Compound	Symmetry	Case	Functional	Result	measured
Ag2BiZn2AlTe2O12	I41/acd	-	HSE06	computed energy gap 2.8 eV	-
B25C6N25	Pm	-	rev-vdW-DF2	E_form -1.1 eV atom⁻¹	-
FeCo4RuBe24Al4Si2	P3m1	-	r2SCAN	E_form -0.3 eV atom⁻¹	-
AgZn2InS4	I-4	-	HSE06	magnetic moment 0.0 μ_B/atom	-
Tl2S	P63/mmc	(0001) surface	r2SCAN+rVV10	valence band maximum below the vacuum level 4.5 eV	-
Ni5O4S	P63/mmc	-	HSE06	computed energy gap 2.9 eV	-
Ir4Ge3Sb6Te3	R-3	(10-11) surface	r2SCAN	surface energy γ 0.9 J/m²	-
Ti3Nb2CN4	R-3m	-	r2SCAN with the coupling to phonons	linear specific heat coefficient at the r2SCAN level 19.74 mJ/(mol K²)	-
Li4CuZnGe2	P-4m2	-	r2SCAN+rVV10	lowest principal plasma energy 5.37 eV; ratio of the second-largest to the largest principal plasma energy 1; solar absorption efficiency of a flat surface 44 %; light transmittance τv of a layer of thickness 10 nm under daylight illumination 64 %; plasmonic FOM (−Re ε/Im ε) at 633 nm 0.00; reflectance at 633 nm 13 %	-
ScSbTe3	R3m	-	HSE06	computed minimum direct band gap 1.01 eV	-
SrNiAl4Si2	R-3m	-	r2SCAN	computed energy gap 0.0 eV	-
lutetium monoselenide	P-6m2	-	PBEsol	average volume per atom 22 Å³/atom	LuSe (Fm-3m): volume = 21.67 Å³/atom (diffraction)